First-principles data

crystal, symmetry, observed, method, average volume per atom [Å³ per atom]
Fe₅Co₂, R3̄m, -, r2SCAN, 11.5
Cs₅Bi₄, C2/m, -, r2SCAN+rVV10, 47.4
Zn₂GeSiN₄, P2₁, -, HSE06, 10.8
Ti₄NiAl₁₁, P4mm, -, r2SCAN, 15.2
NiRhAs₆, C2/m, -, r2SCAN, 18.7
η-Hf₄Zn₂N, -, -, r2SCAN+rVV10, 16.4
Zr₃Ni₆Al₂, Im3̄m, -, r2SCAN, 14.2
Hf₄TiN₆, Cmcm, -, r2SCAN, 11.7
Sr2ZnAsN, P4/mmm, -, r2SCAN+rVV10, 21.5
Ba₂NpMoO₆, I4/m, -, r2SCAN, 15.2
Mg₅Ta₃N₈, R3̄m, -, r2SCAN, 10.3
Li₂WO₄-IV, C2/c, volume = 10.36 Å³/atom (diffraction), r2SCAN, 10.3
AgAlP₂Se₆, C2, -, HSE06+D3, 22.2
Hg8Cd3AuTe8S4, Cm, -, r2SCAN+rVV10, 30.7
SrNbO₃, Pnma, volume = 13.07 Å³/atom (diffraction), r2SCAN, 13.1
β′-TiCu₄, -, -, r2SCAN, 12.3
YSn₂, Cmcm, -, r2SCAN, 26.4
Bi₆CoO₁₂, P1̄, -, r2SCAN, 14.9
Ti₄BN₃, C2/m, -, r2SCAN, 9.9
double perovskite Ba₂MgUO₆, -, -, r2SCAN, 14.8
La₂MgMnO₆, R3̄, -, r2SCAN, 11.6
Pd₃Te₄, C2/m, -, r2SCAN+rVV10, 23.2
Zn₃TeS₂, Cc, -, r2SCAN+rVV10, 22.0
Y₃MoO₆, R3̄, -, HSE06, 14.0